Simulation summary

* tetragonal HfTe [P4/nmm, tetragonal], +1.2% equibiaxial strain in (001): r2SCAN+D3(BJ) unit-cell edge length a 3.747 angstrom, cell length c 7.088 angstrom, mass per unit volume 10.21 g cm⁻³, average nearest-neighbor distance 2.942 angstrom, shortest Hf–X distance (X in the first shell) 2.942 angstrom, maximum first-shell bond length around hafnium 3.167 angstrom
* monoclinic BrCsI [Cm, monoclinic]: PBEsol unit-cell edge length a 20.22 angstrom, b-axis length 6.953 angstrom, cell length c 9.392 angstrom, mass per unit volume 3.789 g cm⁻³, average nearest-neighbor distance 3.120 angstrom, lattice angle β of the conventional cell 115.6 degrees
* orthorhombic B4PuRu [Cmmm, orthorhombic]: PBEsol (remark: not the ground state) unit-cell edge length a 7.318 angstrom, b-axis length 9.371 angstrom, cell length c 3.471 angstrom, mass per unit volume 10.84 g cm⁻³, average nearest-neighbor distance 1.980 angstrom, shortest B–X distance (X in the first shell) 1.733 angstrom
* trigonal ordered Be2ZnSe2.5Te0.5 [P3m1, trigonal], +1% equibiaxial strain in (0001): HSE06 unit-cell edge length a 3.854 angstrom, cell length c 18.86 angstrom, mass per unit volume 4.718 g cm⁻³, average nearest-neighbor distance 2.290 angstrom, shortest Te–X distance (X in the first shell) 2.395 angstrom, maximum first-shell bond length around tellurium 2.632 angstrom
* orthorhombic Ag2CaS4Sn [I222, orthorhombic]: HSE06 unit-cell edge length a 6.851 angstrom, b-axis length 7.224 angstrom, cell length c 7.891 angstrom, mass per unit volume 4.276 g cm⁻³, average nearest-neighbor distance 2.465 angstrom
* rhombohedral AgInSc4Zn2 [R-3m, rhombohedral]: r²SCAN unit-cell edge length a 4.834 angstrom, cell length c 23.68 angstrom, mass per unit volume 5.545 g cm⁻³, average nearest-neighbor distance 2.902 angstrom
* VSe [Cmcm], -1.5% uniaxial strain along [010]: PBEsol unit-cell edge length a 3.787 angstrom, b-axis length 5.879 angstrom, cell length c 5.993 angstrom, mass per unit volume 6.468 g cm⁻³, average nearest-neighbor distance 2.549 angstrom, shortest V–X distance (X in the first shell) 2.549 angstrom
* hexachlorobenzene (C6Cl6): HSE06+D3 unit-cell edge length a 8.221 angstrom, b-axis length 3.942 angstrom, cell length c 16.71 angstrom, mass per unit volume 1.960 g cm⁻³, average nearest-neighbor distance 1.547 angstrom, lattice angle β of the conventional cell 117.0 degrees
* La5Cd2Sn [I4/mcm], -3.6% biaxial strain in the (001) plane: r²SCAN unit-cell edge length a 8.502 angstrom, cell length c 14.21 angstrom, mass per unit volume 6.711 g cm⁻³, average nearest-neighbor distance 3.277 angstrom, maximum first-shell bond length around lanthanum 3.554 angstrom, strain along the (001) plane normal 6.608 %
* hexagonal EuPd5 [P6/mmm, hexagonal], +1% equibiaxial strain in (0001): PBEsol unit-cell edge length a 5.339 angstrom, cell length c 4.345 angstrom, mass per unit volume 10.59 g cm⁻³, average nearest-neighbor distance 2.733 angstrom, shortest Pd–X distance (X in the first shell) 2.664 angstrom, maximum first-shell bond length around palladium 2.670 angstrom
* hexagonal CoInNi2Sb [P-6m2, hexagonal], -1.5% axial strain in the [1-100] direction: r²SCAN unit-cell edge length a 4.103 angstrom, cell length c 5.161 angstrom, mass per unit volume 9.005 g cm⁻³, average nearest-neighbor distance 2.466 angstrom, shortest In–X distance (X in the first shell) 2.581 angstrom, maximum first-shell bond length around indium 2.733 angstrom
* In6AlSb7 [R3m], +2% uniaxial strain along [0001]: r²SCAN unit-cell edge length a 4.581 angstrom, cell length c 80.37 angstrom, mass per unit volume 5.348 g cm⁻³, average nearest-neighbor distance 2.809 angstrom, shortest In–X distance (X in the first shell) 2.831 angstrom, maximum first-shell bond length around indium 2.877 angstrom
* orthorhombic MgO5V2 [Cmcm, orthorhombic], -1.2% axial strain in the [001] direction: r²SCAN unit-cell edge length a 3.690 angstrom, b-axis length 10.02 angstrom, cell length c 10.86 angstrom, mass per unit volume 3.409 g cm⁻³, average nearest-neighbor distance 1.802 angstrom, shortest O–X distance (X in the first shell) 1.633 angstrom; vs experiment: MgO5V2 (Cmcm): a = 3.692 Å (X-ray diffraction, on the paper's own axes)
* rhombohedral C6F15P [R-3, rhombohedral], P = 3 GPa: HSE06+D3 unit-cell edge length a 12.91 angstrom, cell length c 10.03 angstrom, mass per unit volume 2.668 g cm⁻³, average nearest-neighbor distance 1.362 angstrom, shortest C–X distance (X in the first shell) 1.326 angstrom, maximum first-shell bond length around carbon 1.353 angstrom; vs experiment: C6F15P (R-3) at ambient pressure: a = 13.459, c = 10.811 Å (100 K, diffraction)
* monoclinic C7Ta6Zr [C2/m, monoclinic], +1% equibiaxial strain in (001): r²SCAN unit-cell edge length a 14.00 angstrom, b-axis length 3.211 angstrom, cell length c 7.761 angstrom, mass per unit volume 12.96 g cm⁻³, average nearest-neighbor distance 2.236 angstrom, shortest Zr–X distance (X in the first shell) 2.305 angstrom
* WVS2Te2 [P-6m2], no spin: rev-vdW-DF2 unit-cell edge length a 3.345 angstrom, cell length c 12.72 angstrom, mass per unit volume 7.465 g cm⁻³, average nearest-neighbor distance 2.559 angstrom
* MnCoNi14 [Amm2], -2.4% uniaxial strain along [010]: r²SCAN unit-cell edge length a 8.127 angstrom, b-axis length 4.826 angstrom, cell length c 8.647 angstrom, mass per unit volume 9.161 g cm⁻³, average nearest-neighbor distance 2.411 angstrom, shortest Co–X distance (X in the first shell) 2.413 angstrom
* tetragonal Al2Au5Ca2 [P4/mmm, tetragonal]: r²SCAN unit-cell edge length a 4.605 angstrom, cell length c 8.628 angstrom, mass per unit volume 10.16 g cm⁻³, average nearest-neighbor distance 2.717 angstrom, shortest Au–X distance (X in the first shell) 2.524 angstrom, maximum first-shell bond length around gold 3.256 angstrom
* Ba2Mg4GaSn3 [P-4m2], +1% uniaxial strain along [001]: r²SCAN unit-cell edge length a 4.811 angstrom, cell length c 12.31 angstrom, mass per unit volume 4.648 g cm⁻³, average nearest-neighbor distance 3.049 angstrom, shortest Ga–X distance (X in the first shell) 2.886 angstrom, maximum first-shell bond length around gallium 2.886 angstrom
* trigonal PtSe10Sn2Zr2 [P3m1, trigonal]: r2SCAN+rVV10 unit-cell edge length a 3.789 angstrom, cell length c 30.25 angstrom, mass per unit volume 6.201 g cm⁻³, average nearest-neighbor distance 2.665 angstrom
* orthorhombic C3Si2 [Imma, orthorhombic], +1.6% equibiaxial strain in (010): r2SCAN+D3(BJ) unit-cell edge length a 2.535 angstrom, b-axis length 19.97 angstrom, cell length c 4.437 angstrom, mass per unit volume 2.726 g cm⁻³, average nearest-neighbor distance 1.674 angstrom, shortest C–X distance (X in the first shell) 1.470 angstrom
* SiGe4 [R-3m]: HSE06 unit-cell edge length a 3.979 angstrom, cell length c 48.72 angstrom, mass per unit volume 4.751 g cm⁻³, average nearest-neighbor distance 2.429 angstrom, shortest Si–X distance (X in the first shell) 2.408 angstrom, maximum first-shell bond length around silicon 2.411 angstrom
* hexagonal KNaRbSb [P63mc, hexagonal]: PBEsol unit-cell edge length a 5.631 angstrom, cell length c 11.24 angstrom, mass per unit volume 2.898 g cm⁻³, average nearest-neighbor distance 3.465 angstrom
* rhombohedral AsCd2Cl [R3m, rhombohedral]: r²SCAN unit-cell edge length a 4.452 angstrom, cell length c 20.68 angstrom, mass per unit volume 4.703 g cm⁻³, average nearest-neighbor distance 2.609 angstrom
* monoclinic ordered Hf0.25Zr0.25Ti0.5NiSi [Cm, monoclinic], +1.6% axial strain in the [100] direction: r²SCAN unit-cell edge length a 7.159 angstrom, b-axis length 7.055 angstrom, cell length c 7.124 angstrom, mass per unit volume 6.790 g cm⁻³, average nearest-neighbor distance 2.419 angstrom, shortest Zr–X distance (X in the first shell) 2.628 angstrom
* hexagonal titanium(II) sulfide [P-6m2, hexagonal], P = 8 GPa: r²SCAN unit-cell edge length a 3.205 angstrom, cell length c 3.181 angstrom, mass per unit volume 4.689 g cm⁻³, average nearest-neighbor distance 2.440 angstrom, shortest S–X distance (X in the first shell) 2.440 angstrom, maximum first-shell bond length around sulfur 2.440 angstrom; vs experiment: TiS (P-6m2) at ambient pressure: a = 3.287, c = 3.21 Å (powder); TiS (rhombohedral, high temperature form) at ambient pressure: density 4.5 g/cm³
* rhombohedral carbon oxysulfide [R3m, rhombohedral]: HSE06+D3 unit-cell edge length a 6.358 angstrom, cell length c 5.883 angstrom, mass per unit volume 1.453 g cm⁻³, average nearest-neighbor distance 1.290 angstrom, shortest O–X distance (X in the first shell) 1.162 angstrom, maximum first-shell bond length around oxygen 1.162 angstrom; vs experiment: a = 6.21, c = 5.87 Å (F0_2, below 135 K)
* orthorhombic AsCuN2 [Fdd2, orthorhombic], atomic ordering with I-4 symmetry: r²SCAN unit-cell edge length a 6.512 angstrom, b-axis length 6.512 angstrom, cell length c 8.413 angstrom, mass per unit volume 6.199 g cm⁻³, average nearest-neighbor distance 1.882 angstrom
* trigonal Al2LaLuO6 [P-3m1, trigonal]: HSE06 unit-cell edge length a 3.552 angstrom, cell length c 11.34 angstrom, mass per unit volume 6.216 g cm⁻³, average nearest-neighbor distance 1.938 angstrom, shortest La–X distance (X in the first shell) 2.356 angstrom, maximum first-shell bond length around lanthanum 2.356 angstrom
* tetragonal CuInPd2 [P4/mmm, tetragonal]: r²SCAN unit-cell edge length a 4.062 angstrom, cell length c 3.695 angstrom, mass per unit volume 10.66 g cm⁻³, average nearest-neighbor distance 2.746 angstrom
* monoclinic IrMn3RhTe8 [Cm, monoclinic], P = 4 GPa: PBEsol unit-cell edge length a 12.07 angstrom, b-axis length 7.409 angstrom, cell length c 6.313 angstrom, mass per unit volume 8.986 g cm⁻³, average nearest-neighbor distance 2.594 angstrom, first-shell ⟨d⟩ at the Te site 2.641 angstrom
* hexagonal barium digermanide [P6/mmm, hexagonal]: r²SCAN unit-cell edge length a 4.483 angstrom, cell length c 4.885 angstrom, mass per unit volume 5.519 g cm⁻³, average nearest-neighbor distance 2.912 angstrom; vs experiment: BaGe2 (orthorhombic BaSi2 type, Pnma): density 5.14 g/cm³